Computed values

Ca3Sb2 in P-3m1
functional: PBEsol on HSE06 bands + SOC
electron mobility at 300 K (mean over directions): 99.92 cm²/(V s)
electron mobility at 300 K (in the basal plane): 90.38 cm²/(V s)
electron mobility at 300 K (along c): 119.0 cm²/(V s)
hole mobility at 300 K (mean over directions): 122.8 cm²/(V s)
hole mobility at 300 K (in the basal plane): 74.94 cm²/(V s)
hole mobility at 300 K (along c): 218.4 cm²/(V s)

hexagonal Rh3Al5 in P-6m2
functional: DFT (PBEsol)
remark: without LO-TO splitting
highest zone-center phonon frequency: 373 cm-1

monoclinic ordered Sn0.4Si0.6 in C2/m
functional: r2SCAN meta-GGA
volume: 25.4 Å³/atom

tetragonal TiAu4 in I4/m, +0.75% [100] uniaxial strain
functional: r2SCAN+SOC
density of states within about 0.2 eV of the Fermi level: 0.614 states/eV per atom

cubic FeIr7 in Fm-3m, under 5 GPa pressure
functional: SevenNet-l3i5 (machine-learned potential)
remark: not the ground state
lowest optical phonon at the zone centre (negative if imaginary): 66.98 cm⁻¹

hexagonal Pt5In in P-62m, biaxially strained by +1.6% in the (0001) plane, cell otherwise fixed
functional: HSE06 hybrid DFT
lowest optical phonon at the zone centre (negative if imaginary): 44.58 cm⁻¹

Ca2PbBr6 in C2/m
functional: revTPSS
remark: doubtful: it includes the strain energy of another functional's geometry
formation energy: -1.80 eV/atom

cubic lead disulfide (PbS2) in Fd-3m, cell parameters taken from SnS2
functional: DFT-LDA
remark: doubtful: the gap is so narrow that the bands may be crossed or inverted
computed band gap: 0.07 eV

tetragonal SnPbSi6 in P-42m
functional: HSE06 hybrid DFT
volume: 23.7 Å³/atom

rhombohedral Pd2CuSn4 in R-3m, biaxially strained by +1.6% in the (10-10) plane, cell otherwise fixed
functional: DFT (PBEsol)
lowest optical phonon at the zone centre (negative if imaginary): 49.18 cm⁻¹

trigonal Ag3InAl6 in P-3m1
functional: WC
remark: doubtful
density of states within about 0.2 eV of the Fermi level: 0.332 states/eV per atom

Nb3Sb in Pm-3n, +2.4% biaxial strain in the (110) plane
functional: optB86b-vdW
volume: 18.8 Å³/atom
experimental value: unstrained Nb3Sb (Pm-3n): volume = 18.19 Å³/atom (diffraction)

trigonal TiIrAl3 in P3m1
functional: PET-MAD-S 1.6 (machine-learned potential)
lowest optical phonon at the zone centre (negative if imaginary): 115.8 cm⁻¹

orthorhombic C4N6 in Cmce
functional: vdW-DF3-opt1
remark: without LO-TO splitting
highest zone-center phonon frequency: 2306 cm-1

tetragonal titanium monosilicide (TiSi) in P4/mmm
functional: HSE06 hybrid DFT
mean Fermi velocity: 6.649 10⁵ m/s

rhombohedral Na2InRhCl6 in R3
functional: PBEsol+SOC
net magnetic moment: 0.20 μB/atom